Simulation summary

At the OFR2 level, In8AuNi3 [Pm-3m, no. 221] (remark: doubtful) shows a mixing energy relative to AuIn2 and NiIn2 in the Fm-3m structure of 6.129 meV/atom. At the HSE level, ZnLaSi3 [I-4m2, no. 119] shows a computed band gap of 0.00 eV. At the HSE level, Pd5ZnAs [P4/mmm, no. 123] shows a min. optical phonon freq. at Γ (imag. as negative) of 82.38 cm-1. At the r²SCAN level, Ba4Se3SI4 [C2] (remark: doubtful) shows a me* of 0.61 m_e. At the HISS level, Au2P2Se3O [Cm, no. 8] shows a density of electronic states g(E) within roughly 0.2 eV on either side of the Fermi level of 0.126 states/eV per atom. According to r²SCAN+D3(BJ), Ga2S3 [C2/m, no. 12] has a V/N of 22.5 Å3/atom. As measured, Ga2S3 (Cc) has a volume of 21.34 Å³/atom (294 K, diffraction). At the rVV10+U level, Al2Cu2SSe3 [C2, no. 5] shows a bulk modulus of 64 GPa. At the DD-r²SCANH+SOC level, LaLu3N2Se2F2 [Cm] (+0.5% biaxial strain in the (010) plane) shows a computed minimum direct band gap of 3.214 eV. At the SevenNet-l3i5 (machine-learned potential) level, KNbO3 [P4mm] (+2% uniaxial strain along [001], other dimensions held) shows a min. optical phonon freq. at Γ (imag. as negative) of -111.6 cm-1. According to LDA, Sb2S2Te [R3m, no. 160] has a min. optical phonon freq. at Γ (imag. as negative) of 51.24 cm-1. According to LDA, ZnCd5S4Se2 [Cm, no. 8] (remark: doubtful: it includes the strain energy of another functional's geometry) has an enthalpy of formation of -0.63 eV/atom. According to r²SCAN+rVV10, ZnVF6 [P312] has an enthalpy of formation of -2.93 eV/atom. At the r²SCAN level, ZnHgCdMg2S5 [Cm, no. 8] shows a direction-averaged optical dielectric constant of 5.127 and an isotropically averaged refractive index n(λ → ∞) of 2.264. At the LDA level, TaCu3S3Te [R3m, no. 160] shows a V/N of 20.5 Å3/atom. According to r²SCAN, IrNaK2H6 [Fm-3m, no. 225] (biaxial ε∥ = -1.6%, (110) plane) has a density ρ of 3.948 g cm⁻³, a nearest-neighbor distance averaged over all atoms of 1.963 Å, a shortest center-to-vertex distance in the Ir coordination polyhedron of 1.678 Å, a longest Ir bond length in the first coordination shell of 1.680 Å and a (110) out-of-plane strain of 0.844 %. According to GGA-PBEsol, SrMgGaAl2 [Imm2] has a min. optical phonon freq. at Γ (imag. as negative) of 106.2 cm-1, an EPC constant λ of 0.258 and an electronic MFP λe (T = 300 K) of 14.19 nm. According to r²SCAN, AlIn3SbAs3 [Pmm2, no. 25] (2 GPa) has a V/N of 27.7 Å3/atom. At the r²SCANh level, Ga2Fr2P2O [C2/m, no. 12] shows a computed band gap of 1.94 eV. According to LDA, PtIrLa [Imma, no. 74] has an enthalpy of formation of -0.86 eV/atom. According to r²SCAN, GaB2P2Sb [P3m1, no. 156] has a V/N of 16.7 Å3/atom. At the HSE03 level, VBa2O4 [I4/mmm, no. 139] (biaxial ε∥ = +3%, (100) plane) shows a min. optical phonon freq. at Γ (imag. as negative) of -196.6 cm-1. According to GGA-PBEsol, CuBeP [P6_3mc, no. 186] has an enthalpy of formation of -0.14 eV/atom. At the HSE level, InSnO2 [R-3m] shows a computed band gap of 0.00 eV. At the HSE level, EuAs2O4I [P4/mmm] shows a min. optical phonon freq. at Γ (imag. as negative) of -272.9 cm-1. According to HSE, TaMo2Pt [Ama2] has a computed band gap of 0.00 eV. At the SOGGA level, Ru2CuAl3 [Cmmm] (at 7.5 GPa) shows a computed band gap of 0.00 eV. According to r²SCAN, Nb4Mo3Pt [Pmmm] has a density of electronic states g(E) within roughly 0.4 eV on either side of the Fermi level of 0.680 states/eV per atom. At the HSE level, CN [Pnnm] shows a V/N of 6.1 Å3/atom. At the BEEF-vdW level, SrCo2In2 [I4/mmm] shows a min. optical phonon freq. at Γ (imag. as negative) of 97.35 cm-1. At the HSE level, Ir2MoSi2 [P-3m1, no. 164] shows an enthalpy of formation of -0.41 eV/atom. At the GGA-PBEsol level, PbSnCu4Se6 [Cm, no. 8] shows a min. optical phonon freq. at Γ (imag. as negative) of 37.70 cm-1. According to r²SCAN, TaRhIr2 [P4/mmm] (on the lattice of TaRhNi2) has a nearest-neighbor distance averaged over all atoms of 2.614 Å and an average distance from the Ir site to its 12 nearest neighbors of 2.633 Å.